First-principles data

## tetragonal NaTiO<sub>2</sub> (I4<sub>1</sub>/amd)
DFT-r2SCAN results
largest atomic magnetic moment: 0.66 Bohr magnetons
net magnetization: 0.00 T

## monoclinic YMO (P2<sub>1</sub>/m)
r2SCAN+U results
largest atomic magnetic moment: 3.31 Bohr magnetons
net magnetization: 0.00 T
energy of the lowest non-ferromagnetic order relative to the ferromagnetic state: -17 meV per magnetic atom
lab value: YMnO3 (hexagonal, P63cm): ordered moment 3.24 μB (for Mn, 6 K, neutron powder diffraction), saturation moment per atom 0.04 μB (in a saturating field, average per Mn over oxygen-deficient strained film on Al2O3 with coexisting ferromagnetic and antiferromagnetic regions, SQUID magnetometry)

## MnP2O5F2 (C2)
r2SCAN+U results
largest atomic magnetic moment: 4.20 Bohr magnetons
net magnetization: 0.00 T
energy of the lowest non-ferromagnetic order relative to the ferromagnetic state: -2 meV per magnetic atom

## tetragonal MnCo<sub>2</sub> (I4/mmm)
DFT-PBE results
largest atomic magnetic moment: 2.76 Bohr magnetons
net magnetization: 0.74 T
Fermi-level spin polarization magnitude: 25 %
energy of the lowest non-ferromagnetic order relative to the ferromagnetic state: -29 meV per magnetic atom